We ran PBEsol on Cd2BeSeTe2 in I-4m2 and found that its cell volume per atom is 28 A^3/atom.
We ran PBEsol on Pt (at 6 GPa) and found that its cell volume per atom is 15 A^3/atom. When Pt (Fm-3m) at ambient pressure is measured, the volume is 15.09 Å³/atom (diffraction).
When Ta2MoB6 in R-3m is calculated with PBEsol, the cell volume per atom is 9 A^3/atom.
We ran SevenNet-l3i5 (machine-learned potential) on 2H-SiC and found that its cell volume per atom is 11 A^3/atom. Experiment gives it a volume of 10.34 Å³/atom (diffraction).
We ran rigid-ion Morse (force field) on stishovite (SiO2) (at 8 GPa) and found that its cell volume per atom is 8 A^3/atom. Measurements on SiO2 (P42/mnm) at ambient pressure find a volume of 7.75 Å³/atom (diffraction).
When Ti2TaAl5 in P4/mmm is calculated with PET-OMAD-S (machine-learned potential), the cell volume per atom is 16 A^3/atom.
When ordered Sc0.5Al0.5N in R-3m is calculated with PET-OMAD-S+D3(BJ) (machine-learned potential), the cell volume per atom is 10 A^3/atom.
When RuIrGeTi in P4mm is calculated with MACE-MPA-0 (machine-learned potential), the cell volume per atom is 14 A^3/atom.